Computed values

Calculations on CdCO (I2_12_12_1, no. 24) with PBEsol (remark: doubtful) yield a D(E) averaged from about 0.2 eV below to about 0.2 eV above EF of 0.067 states/eV per atom.
With r2SCAN+rVV10, we obtain for the lanthanum iron oxide LaFeO3 (R-3c, no. 167) a magnetic moment of 0.81 Bohr magnetons per atom. As measured, LaFeO3 (orthorhombic perovskite, Pnma) has a saturation moment per atom of 0.0088 μB (single crystal, in a saturating field, weak ferromagnetic moment of canted antiferromagnet, bulk).
Calculations on a sheet of SnPtS2Se2 with HSE03 yield a CBM depth below vacuum of 4.62 eV.
With r2SCAN, we obtain for 3R-MoS2 (R3m) (+1% biaxial strain in the (0001) plane) (remark: doubtful) a conduction-band effective mass of 0.65 m0. Experimentally, MoS2 (P63/mmc) has an electron mass of 0.85 m_e (approximate, electron-doped surface layer, density of order 1e13 cm-2, ARPES).
Calculations on γ-Si3N4 (Fd-3m) with r2SCAN+D3(BJ) yield a hole conductivity effective mass (directional harmonic mean) of 0.751 m0.
With MACE-MPA-0 (machine-learned potential), we obtain for PdNiGe (P3m1) (-1.6% biaxial strain in the (0001) plane) an atomic volume of 14.3 Å³/atom.
Calculations on ReSeTe (R3m, no. 160) with rev-vdW-DF2 yield a heat of formation of 0.10 eV atom⁻¹.
With HSE06@PBE, we obtain for GaBAsP (R3m, no. 160) (+1.5% [1-100] uniaxial strain) a calculated band gap of 1.32 eV.
Calculations on La2Au2GeIn (P3m1, no. 156) with rSCAN yield a calculated band gap of 0.00 eV.
With HSE06@PBE, we obtain for the magnesium yttrium telluride MgY2Te4 (P-6m2, no. 187) (+2% (0001) biaxial strain) a calculated band gap of 1.96 eV.
Calculations on the titanium vanadium aluminum carbide Ti3V3Al2C4 (P-3m1, no. 164) with SevenNet-l3i5 (machine-learned potential) yield an atomic volume of 12.0 Å³/atom.
With RPBE+D3, we obtain for InAl3P2As2 (Pmm2, no. 25) (lattice parameters set to GaAl3P2As2 values) a calculated band gap of 1.18 eV.
With PBE, we obtain for LiSnSb (Cmc21) (on the lattice of LiZnSb) a D(E) averaged from about 0.2 eV below to about 0.2 eV above EF of 0.299 states/eV per atom.
Calculations on NaLaHfNbO6 (F-43m) with SevenNet-0 (machine-learned potential) yield an atomic volume of 13.6 Å³/atom.
With rev-vdW-DF2, we obtain for h-BN (P6_3/mmc, no. 194) (-2.4% [0001] uniaxial strain) (remark: without LO-TO splitting) a highest phonon wavenumber at q = 0 (without LO–TO splitting) of 1347 cm⁻¹. Experimentally, unstrained BN (hexagonal layered (h-BN), P63/mmc) has a highest zone-centre phonon of 1365 cm⁻¹ (powder, Raman spectroscopy).
Calculations on Mg3FeF8 (Cmmm) (+1.8% shear strain between [010] and [100]) with PBEsol+U yield a maximum local spin moment of 3.811 Bohr magnetons.
With PBE, we obtain for the titanium vanadium carbide TiVC2 (P4/mmm, no. 123) an atomic volume of 9.5 Å³/atom.
Calculations on a 2D sheet of Sb4Se3Te3 (uniaxially strained by +2.25% along a shortest lattice vector) with HSE06@PBE yield a CBM depth below vacuum of 4.62 eV.
Calculations on the tantalum niobium carbide TaNbC2 (P4/mmm, no. 123) (+0.75% (110) biaxial strain) with SevenNet-l3i5 (machine-learned potential) yield an energy difference ΔE with respect to the unstrained lattice of 2.833 meV per atom and an average in-plane stress (tensile positive) of 5.266 GPa.
With r2SCAN, we obtain for hexagonal close-packed Mo a calculated band gap of 0.00 eV. In experiments on Mo (Im-3m), the band gap is 0 eV (a metal, no gap).
Calculations on LaIn3 (Pm-3m) (on the lattice of LuIn3) with SCAN (remark: doubtful) yield a D(E) averaged from about 0.2 eV below to about 0.2 eV above EF of 0.458 states/eV per atom and an average Fermi velocity of 6.186 10⁵ m/s.
Calculations on hcp Cu (+2% (0001) biaxial strain) with PBEsol (remark: doubtful) yield an energy difference ΔE with respect to the unstrained lattice of 8.207 meV per atom.
With r2SCAN, we obtain for beta-tin Ge (I4_1/amd, no. 141) (remark: doubtful: it includes the strain energy of another functional's geometry) an energy with respect to the hexagonal diamond structure of 331.7 meV per atom.
Calculations on HfSn2SiO8 (Cmm2, no. 35) (-1.5% [010] uniaxial strain) with SevenNet-l3i5+D3(BJ) (machine-learned potential) yield an atomic volume of 11.1 Å³/atom.
Calculations on LiPSe2 (Cc) (+2.4% biaxial strain in the (100) plane) with GW (G0W0 from PBE) yield a calculated Eg (direct) of 1.937 eV.
Calculations on the hafnium zirconium nitride HfZrN2 (P-6m2, no. 187) (+3.6% [0001] uniaxial strain) with PET-MAD-S 1.6 (machine-learned potential) yield a lowest ω_opt(Γ) (< 0 if imaginary) of 147.2 cm⁻¹.
Calculations on the calcium mercury copper oxide Ca3HgCu2O6 (P2/m, no. 10) with LDA yield a heat of formation of -2.03 eV atom⁻¹.
Calculations on the yttrium tantalum oxide YTaO4 (P-4m2, no. 115) with PW91 (remark: doubtful) yield a conduction-band effective mass of 0.69 m0.
With RPBE, we obtain for the strontium zinc antimonide SrZn2Sb2 (P-3m1, no. 164) (uniaxially strained by +3% along [11-20], zero transverse strain) an energy difference ΔE with respect to the unstrained lattice of 5.919 meV per atom and a stress along the uniaxial loading direction (positive for tension) of 2.092 GPa.
With GW (G0W0 from PBE), we obtain for SrPbHf2O6 (Amm2) (-2.4% uniaxial strain along [010]) a calculated band gap of 4.49 eV.
With optB88-vdW, we obtain for the tantalum platinum selenide TaPtSe4 (P2/m, no. 10) an atomic volume of 23.6 Å³/atom.
With GW (G0W0 from PBE), we obtain for alpha-CsSnI3 a calculated band gap of 0.82 eV.